Al1 Ga1 P1 Sb1 (space group No. 156), on the lattice of GaAlAsSb by DFT-PBEsol -> second-order elastic constant C44 27.40 GPa
Ge2 Sb1 Sc1 Te5 (space group No. 160) by rev-vdW-DF2 -> second-order elastic constant C44 10.60 GPa
Ir1 Ni2 Si6 (space group No. 164) by SevenNet-0 (machine-learned potential) -> second-order elastic constant C44 10.17 GPa, Poisson's ratio (Hill) 0.474, longitudinal wave velocity of the polycrystalline aggregate 5.263 km/s, aggregate shear-wave velocity V_S 1.179 km/s, θ_D from elastic constants 166.1 K
Ga4NP3 (space group R3m) by DFT-PBE -> second-order elastic constant C44 46.50 GPa
Cu3 S2 Se1 (space group No. 156), at 3 GPa by PET-OMat-S (machine-learned potential) -> second-order elastic constant C44 8.60 GPa, Poisson's ratio (Hill) 0.451, longitudinal wave velocity of the polycrystalline aggregate 4.529 km/s, aggregate shear-wave velocity V_S 1.351 km/s, θ_D from elastic constants 175.2 K
NbN (niobium nitride) (space group No. 109) by PET-MAD-S 1.6 (machine-learned potential) -> second-order elastic constant C44 194.8 GPa, Poisson's ratio (Hill) 0.211, longitudinal wave velocity of the polycrystalline aggregate 8.461 km/s, aggregate shear-wave velocity V_S 5.121 km/s, θ_D from elastic constants 759.8 K; vs expt.: NbN (hexagonal epsilon-NbN, P63/mmc): Poisson's ratio 0.272 (ceramic, 300 K, ultrasonic interferometry), longitudinal speed of sound 8.77 km/s (ceramic, 300 K, ultrasonic interferometry), transverse speed of sound 4.91 km/s (ceramic, 300 K, ultrasonic interferometry), Debye temperature 738 K (ceramic, 300 K, from elastic constants, ultrasonic interferometry)
AuScHg2 (space group Fm-3m) by DFT-PBE -> second-order elastic constant C44 45.91 GPa, Poisson's ratio (Hill) 0.418
Al1 In1 P2 (space group No. 156) by PET-MAD-S 1.6 (machine-learned potential) -> second-order elastic constant C44 29.90 GPa
Ge2 Pb1 Si1 (space group No. 115) by PET-OMat-S (machine-learned potential) -> second-order elastic constant C44 33.12 GPa, Poisson's ratio (Hill) 0.284, longitudinal wave velocity of the polycrystalline aggregate 3.730 km/s, aggregate shear-wave velocity V_S 2.050 km/s, θ_D from elastic constants 226.4 K
face-centered cubic ruthenium by DFT-PBE -> second-order elastic constant C44 241.5 GPa, Poisson's ratio (Hill) 0.252, longitudinal wave velocity of the polycrystalline aggregate 6.737 km/s, aggregate shear-wave velocity V_S 3.881 km/s, θ_D from elastic constants 534.7 K; vs expt.: Ru (hcp, P63/mmc): Poisson's ratio 0.25 (298 K, annealed), longitudinal speed of sound 6534 m/s, or 6.534 km/s, transverse speed of sound 3740 m/s, or 3.74 km/s; Ru (hexagonal, P63/mmc): Debye temperature 600 K
Pb4 Se5 Sn1 (space group No. 139) by PET-OMAD-S (machine-learned potential) -> second-order elastic constant C44 9.74 GPa
MgZn6O7 (space group R3m) by rigid-ion Morse (force field) -> second-order elastic constant C44 31.90 GPa
CdZnS2 (space group P3m1) by Stillinger-Weber (force field) -> second-order elastic constant C44 31.82 GPa
Ca6 N2 P1 Sb1 (space group No. 123) by PET-OMat-S (machine-learned potential) -> second-order elastic constant C44 47.93 GPa
MgMnO3 ilmenite by DFT-PBE (remark: not the ground state) -> second-order elastic constant C44 80.26 GPa, largest on-site spin moment 2.450 μB, Poisson's ratio (Hill) 0.271, longitudinal wave velocity of the polycrystalline aggregate 8.181 km/s, aggregate shear-wave velocity V_S 4.586 km/s, θ_D from elastic constants 707.3 K; vs expt.: ordered moment 2.527 μB (for Mn, 3 K, powder neutron diffraction)
rocksalt hafnium nitride by DFT-PBEsol -> second-order elastic constant C44 120.7 GPa, Poisson's ratio (Hill) 0.256, longitudinal wave velocity of the polycrystalline aggregate 6.016 km/s, aggregate shear-wave velocity V_S 3.443 km/s, θ_D from elastic constants 506.0 K; vs expt.: C44 150 GPa (rock salt), Poisson's ratio 0.25 (cubic), Debye temperature 291 K (NaCl type, 298 K, diffraction, X-ray Debye-Waller factors)
Pb1 S4 Sn3 (space group No. 166) by MACE-MPA-0 (machine-learned potential) -> second-order elastic constant C44 34.67 GPa, Poisson's ratio (Hill) 0.323, longitudinal wave velocity of the polycrystalline aggregate 3.866 km/s, aggregate shear-wave velocity V_S 1.976 km/s, θ_D from elastic constants 223.6 K
wurtzite cadmium oxide (space group No. 186) by DFT-PBEsol (remark: doubtful) -> second-order elastic constant C44 17.83 GPa, Poisson's ratio (Hill) 0.426, longitudinal wave velocity of the polycrystalline aggregate 4.355 km/s, aggregate shear-wave velocity V_S 1.566 km/s, θ_D from elastic constants 208.9 K; vs expt.: CdO (NaCl structure, Fm-3m): Debye temperature 255 K (diffraction, neutral-atom scattering factors, X-ray Debye-Waller factors)
Ba2 O6 Ta1 Ti1 (space group No. 123) by SevenNet-l3i5 (machine-learned potential) -> second-order elastic constant C44 85.71 GPa, Poisson's ratio (Hill) 0.257, longitudinal wave velocity of the polycrystalline aggregate 6.117 km/s, aggregate shear-wave velocity V_S 3.497 km/s, θ_D from elastic constants 482.9 K
Cl6 Cs2 Sn1 Sr1 (space group No. 123) by PET-OMAD-S (machine-learned potential) -> second-order elastic constant C44 5.47 GPa
Mo1 Ru6 W1 (space group No. 187) by MACE-MPA-0 (machine-learned potential) -> second-order elastic constant C44 138.4 GPa, Poisson's ratio (Hill) 0.285, longitudinal wave velocity of the polycrystalline aggregate 6.514 km/s, aggregate shear-wave velocity V_S 3.569 km/s, θ_D from elastic constants 486.0 K
Ba2 Ga1 O6 Sb1 (space group No. 123) by MACE-MPA-0 (machine-learned potential) -> second-order elastic constant C44 86.54 GPa, Poisson's ratio (Hill) 0.239, longitudinal wave velocity of the polycrystalline aggregate 5.779 km/s, aggregate shear-wave velocity V_S 3.386 km/s, θ_D from elastic constants 465.1 K
MgHg2SeTe2 (space group P3m1) by DFT-r2SCAN -> second-order elastic constant C44 11.96 GPa, Poisson's ratio (Hill) 0.357, longitudinal wave velocity of the polycrystalline aggregate 3.040 km/s, aggregate shear-wave velocity V_S 1.435 km/s, θ_D from elastic constants 150.2 K
Pb2GeSn (space group R3m) by PET-MAD-S 1.6 (machine-learned potential) -> second-order elastic constant C44 13.84 GPa, Poisson's ratio (Hill) 0.329, longitudinal wave velocity of the polycrystalline aggregate 2.945 km/s, aggregate shear-wave velocity V_S 1.488 km/s, θ_D from elastic constants 151.2 K